Simulation summary

compound, space group, method, formation energy from the elements [eV/atom], measured
monoclinic CrCsO8S2, C2/m, r2SCAN+U, -1.9, -
monoclinic Nb2Te, C2/m, r²SCAN, -0.3, -
orthorhombic AuTeY2, Cmcm, r2SCAN+rVV10, -1.3, -
cubic AsGa4Sb3, P-43m, r2SCAN+rVV10, -0.2, -
orthorhombic Ga2GeN4Zn, Pmn21, r²SCAN, -0.5, -
orthorhombic Mn3Ti3V2, Immm, r²SCAN, -0.1, -
rhombohedral Nb4Ru, R-3m, r²SCAN, -0.2, -
FeSi-type OsSi, P213, HSE, -0.5, "formation enthalpy = -65.2 kJ/mol, or -0.338 eV/atom (298 K)"
orthorhombic O3W, Pbcm, HSE, -2.1, "O3W (P21/c): formation enthalpy = -201.45 kcal/mol (298 K, yellow form)"
tetragonal AsRh4Zn3, P4/mmm, r²SCAN, -0.5, -
tetragonal AuLaTl2, I4/mmm, r²SCAN, -0.5, -
Ba2CoWO6, Fm-3m, r²SCAN, -2.6, -
cubic CaTe, Pm-3m, PBE0, -1.5, "CaTe (NaCl type, Fm-3m): formation enthalpy = -65 kcal/mol, or -1.41 eV/atom (298 K)"
orthorhombic Se2Si, Fdd2, HSE06+D3, -0.5, "Se2Si (Ibam): formation enthalpy = -180 kJ/mol (298 K, thermochemical tables)"
triclinic AuO3Se, P-1, r2SCAN+rVV10, -0.5, -
cubic STe3Zn4, P-43m, r²SCAN, -0.6, -
orthorhombic Br4KTl, Pnna, r2SCANh, -1.1, -
monoclinic Ag2CdS3SeSi, Cm, r2SCAN+rVV10, -0.5, -
monoclinic Cl2NbSSe, C2/m, r2SCAN+rVV10, -1.2, -
tetragonal AlFeMg2O3P, P4/nmm, r²SCAN, -2.1, -
cubic BeTe4Zn3, P-43m, r2SCAN+rVV10, -0.5, -
FeCo3B4, Pm, r²SCAN, -0.3, -
MgSbF5, C2/c, r2SCAN+rVV10, -3.0, -
monoclinic CdCu2Se3SiTe, Cm, r²SCAN, -0.4, -
zincblende BeSe, -, r²SCAN, -0.9, -
trigonal Pd2Se3Sn, P-3m1, r²SCAN, -0.4, -
monoclinic KNiO4Sb, Cm, r2SCAN+U, -1.7, -
cubic Au, Pm-3n, r²SCAN, 0.1, -
cubic GePtSc2, Fm-3m, r²SCAN, -1.0, -
Sc2SbTe, P63/mmc, r2SCAN+rVV10, -1.3, -
hexagonal Ag2Au3Ba, P6/mmm, r²SCAN, -0.4, -
orthorhombic HgHo2Pb3, Cmmm, r²SCAN, -0.5, -